DFT results

Q: What does DFT-LDA give for α-elemental iron (+2.25% [110] uniaxial strain)?
A: The net magnetic moment μ is 1.97 μB/atom.
When unstrained Fe (Im-3m) is measured, the saturation moment per atom is 2.2 μB (bulk).

Q: What does MACE-MPA-0 (machine-learned potential) give for Al5P2As3 in I-4m2 (-1% [100] uniaxial strain)?
A: The ΔE vs. the undeformed cell is 0.745 meV/atom and the uniaxial normal stress (compression negative) is -1.072 GPa.

Task: estimate the r2SCAN meta-GGA result for Ba3MgV2O9 in P-3m1.
Answer: largest local spin magnetic moment μ_spin 0.000 μB

Task: estimate the GGA-PBEsol result for BiFeO3 (BFO) in R3m.
Answer: density ρ 8.889 g/cm³, average nearest-neighbour interatomic distance 1.988 Å, cell parameter a 5.426 Å, lattice parameter c 6.874 Å and shortest Bi–X distance (X any atom) 2.274 Å
As measured, BiFeO3 (R3c) has a density of 8.39 g/cm³ (polycrystal, X-ray).

Task: estimate the DFT-LDA result for GaP (gallium(III) phosphide) in P-6m2.
Answer: formation energy per atom 0.07 eV atom⁻¹
Experimentally, GaP (F-43m) has a formation enthalpy of -103.2 kJ/mol (298 K, tin solution calorimetry).

Q: What does DFT-LDA give for HfSnSi2O8 in I-4m2?
A: The effective mass of electrons is 0.41 m_e.

Task: estimate the PET-OMat-S (machine-learned potential) result for rock-salt KCl in Fm-3m.
Answer: arithmetic mean of the Voigt and Reuss shear moduli 9.40 GPa, isotropic Young's modulus in the Voigt–Reuss–Hill (VRH) scheme 23.96 GPa, c11 37.38 GPa, c12 7.91 GPa, c44 6.90 GPa and νH 0.275
Experimentally, it has a shear modulus of 10.5 GPa (treated as isotropic solid), a Young's modulus of 24 GPa (298 K, forged single crystal), a C11 of 40.3 GPa (300 K), a C12 of 6.6 GPa (single crystal, 300 K), a C44 of 6.25 GPa (single crystal, 293 K, ultrasonic) and a Poisson's ratio of 0.277 (isotropic average of measured elastic constants).

Q: What does GGA-PBE give for a sheet of AlTaSe2Te2 (-1.5% uniaxial strain along a shortest lattice vector) (remark: doubtful)?
A: The WF is 4.77 eV.

Q: What does GGA-PBE give for Pt11Ni2In9 in C2/m?
A: The cell parameter a is 11.28 Å, the lattice parameter b is 8.846 Å, the lattice parameter c is 9.617 Å and the β (conventional cell) is 125.6 °.

Q: What does GGA-PBEsol give for NbP (niobium monophosphide) in I41md (+3% [001] uniaxial strain)?
A: The minimum optical phonon frequency ω_min at the Γ point (imaginary modes negative) is 179.6 cm⁻¹.

Q: What does GGA-PBE give for SiGe in P-6m2 (+1.6% [11-20] uniaxial strain)?
A: The lattice parameter c is 13.01 Å, the density ρ is 3.769 g/cm³, the average nearest-neighbour interatomic distance is 2.420 Å, the distance from silicon to the closest atom in its first coordination shell is 2.391 Å, the longest Si–X distance (X = first-shell neighbor) is 2.438 Å and the strain averaged over the two transverse directions is -0.357 %.

Task: estimate the PBE+D4 result for MgH4ZnO4 in P2/m (-2.4% (100) biaxial strain).
Answer: ΔE vs. the undeformed cell 6.007 meV/atom and avg. in-plane stress (+ = tension) -5.133 GPa

Q: What does CHGNet 0.3.0 (machine-learned potential) give for Pd4GeSi in C2/m (at a pressure of 6 GPa) (remark: doubtful)?
A: The cell volume per atom is 15.7 Å^3/atom.

Task: estimate the PBE+D3(BJ) result for WSTe in Cm (-1.6% [100] uniaxial strain).
Answer: cell volume per atom 21.2 Å^3/atom

Q: What does HSE06 hybrid DFT give for scheelite-type LuVO4 in I41/a?
A: The calculated min. direct gap is 4.125 eV.
Experimentally, LuVO4 (I41/amd) has a band gap of 3.79 eV (normal-incidence reflectance maximum).

Q: What does DFT-LDA give for Mn2Te3 in R-3c (+0.8% (0001) biaxial strain)?
A: The D(E) averaged from about 0.2 eV below to about 0.2 eV above EF is 0.845 states/eV per atom and the largest local spin magnetic moment μ_spin is 2.499 μB.

Task: estimate the WC result for a 2D sheet of FeOCl (ferric oxychloride) (remark: not the ground state).
Answer: WF 6.40 eV

Task: estimate the GGA-PBE result for MnFePtNi5 in Immm.
Answer: cell volume per atom 12.0 Å^3/atom

Q: What does SCAN give for CdSb (cadmium monoantimonide) in P4/mmm (lattice fixed to that of InSb)?
A: The D(E) averaged from about 0.2 eV below to about 0.2 eV above EF is 0.476 states/eV per atom.

Task: estimate the WC result for ZrNb2N3 in P-3m1.
Answer: D(E) averaged from about 0.2 eV below to about 0.2 eV above EF 0.440 states/eV per atom

Q: What does RPBE+D4 give for 3C-aluminium nitride (remark: without LO-TO splitting)?
A: The highest Γ-point phonon frequency is 670 cm⁻¹.
Measurements on AlN (F-43m) find a highest zone-centre phonon of 646 cm⁻¹ (film, infrared spectroscopic ellipsometry).

Task: estimate the SevenNet-l3i5 (machine-learned potential) result for ZrN in P63/mmc (-0.5% uniaxial strain along [0001]).
Answer: ΔE vs. the undeformed cell 0.373 meV/atom and uniaxial normal stress (compression negative) -1.951 GPa

Task: estimate the SevenNet-l3i5 (machine-learned potential) result for Ta5WN6 in P-31m.
Answer: arithmetic mean of the Voigt and Reuss shear moduli 149.9 GPa, isotropic Young's modulus in the Voigt–Reuss–Hill (VRH) scheme 392.0 GPa, c11 533.0 GPa, c12 278.3 GPa, c13 168.4 GPa and c33 775.7 GPa

Task: estimate the SevenNet-0 (machine-learned potential) result for BaHfFe2Si2 in P4mm.
Answer: incompressibility 58 GPa